Computed values

Crystal  Space group  Case  Functional  Result  lab value
CoSO4·H2O  C2/c  neutral oxygen vacancy (V_O)  r2SCAN+U  vacancy-induced change in total magnetic moment 0.00 μB  -
defect chalcopyrite CdAl2S4  I-4  -  r2SCAN meta-GGA  bulk modulus B0 44 GPa  bulk modulus = 41.2 GPa (powder, 300 K, synchrotron X-ray diffraction in a diamond anvil cell)
K2MnSe2  Ibam  (100) slab  r2SCAN meta-GGA  surface energy per unit area 0.31 J/m^2  -
LiCo8Ni23  P4/mmm  -  r2SCAN meta-GGA  site magnetic moment (max.) 2.08 μB; saturation magnetic polarisation Js 1.11 T; spin polarization ratio at the Fermi energy (absolute value) 77 %; energy gain of the FM state over the most stable alternative spin configuration 67 meV per magnetic atom  -
Lu3Y  P6_3/mmc  -  r2SCAN meta-GGA  bulk modulus B0 46 GPa  -
wurtzite CoO  P63mc  -  HSE06 (on a learned potential's structures, which DFT didn't relax again where its forces were small, with any size correction from that potential's own relaxations, and in HSE06's lattice)  HSE06-calculated migration energy Em of Cu_i along the easiest route 0.432 eV  -
Si2Te  Pmmn  (001) slab  r2SCAN+rVV10  work function Φ 4.10 eV  -
SrLaZnRuO6  Pc  -  r2SCAN meta-GGA  calculated Eg (direct) 1.51 eV  -
HfIrCu  Cmcm  -  r2SCAN meta-GGA  ρ 14.97 g/cm3; E_compound − E_competing phases 27 meV per atom; atomisation energy per atom 6.47 eV atom⁻¹; density of states at the Fermi level 0.58 per eV per atom  -
LuMoO4  C2/c  -  r2SCAN+U  calculated Eg (direct) 1.29 eV  -
Mg2CdS3  Cc  -  G0W0 with spin-orbit coupling  calculated bandgap energy 4.30 eV  -
SrPdF4  I4/mcm  -  r2SCAN+rVV10  cell volume per atom 14.9 Å^3/atom  -
Ga3AlP4  I-42m  gallium-site palladium (Pd_Ga)  the study of a defect (r2SCAN, against HSE06's band edges)  mid-gap defect formation energy in the most favourable chemical-potential limit 2.06 eV; E_form (lowest-energy defect site, midgap EF, growth conditions favouring the defect) 2.06 eV  -
Y13Mg2  P-1  -  r2SCAN meta-GGA  calculated bandgap energy 0.00 eV  -
willemite-type Zn2GeO4  -  -  r2SCAN, with faces that a learned potential relaxed and DFT didn't  formation energy of a 5 nm nanoparticle from MLIP-relaxed slabs (no DFT relaxation) -1.617 eV atom⁻¹  -
AlIr2O6  P321  neutral oxygen vacancy (V_O)  r2SCAN meta-GGA  vacancy-induced change in total magnetic moment 3.55 μB  -
Ag2HgGeTeSe3  P1  -  r2SCAN+rVV10  magnetic moment 0.00 μB per atom  -
InAl2N3  Cm  -  r2SCAN+rVV10  magnetic moment 0.00 μB per atom  -
Sc2SeS2  Immm  neutral sulfur vacancy (V_S), S-rich regime  r2SCAN meta-GGA  defect formation enthalpy ΔHf 4.21 eV  -
Mg2GaSbN4  Pmn2_1  start: r²SCAN  GW (G₀W₀@r2SCAN)  calculated bandgap energy 3.07 eV  -
B33 ZrNi  Cmcm  -  r2SCAN meta-GGA  magnetic moment 0.00 μB per atom  -
HgCd3S4  P-43m  -  r2SCAN+rVV10  ρ 5.49 g/cm3; E_compound − E_competing phases 15 meV per atom; atomisation energy per atom 2.76 eV atom⁻¹  -
CaHfN2  R-3m  -  r2SCAN meta-GGA  static dielectric constant 62.9  -
Mg2CdSe3  Cc  -  r2SCAN+U, scaled to measurement  Mn²⁺ emission energy (r2SCAN+U) 2.33 eV  -
Hf8C5  R-3m  -  RPBE  DFT-RPBE adsorption energy E_ads of O -3.14 eV  -
Pt3Ge  I4/mcm  (112) slab  r2SCAN meta-GGA  surface energy per unit area 1.52 J/m^2  -
Nd(OH)2Br  P2_1/m  -  r2SCAN meta-GGA  modulus of elasticity in shear 28 GPa; Young's modulus 73 GPa  -
YPS  Pnma  (001) slab, slab: large  r2SCAN meta-GGA  NH3 adsorption energy (r2SCAN) -1.02 eV  -
SrCu2Ge2  I4/mmm  (112) slab  r2SCAN meta-GGA  work function Φ 3.95 eV  -
scheelite-type LiLuF4  -  -  an estimate of Ce³⁺'s light (PBEsol ΔSCF and a learned potential's force constants, scaled to measurement)  estimated Ce³⁺ 5d–4f photoluminescence (PL) energy 4.02 eV  -
Y2AgGa3  P3m1  -  r2SCAN, with faces that a learned potential relaxed and DFT didn't  formation energy of a 5 nm nanoparticle from MLIP-relaxed slabs (no DFT relaxation) -0.418 eV atom⁻¹  -
L10 CuAu  P4/mmm  (110) slab  r2SCAN meta-GGA  surface energy per unit area 1.29 J/m^2  -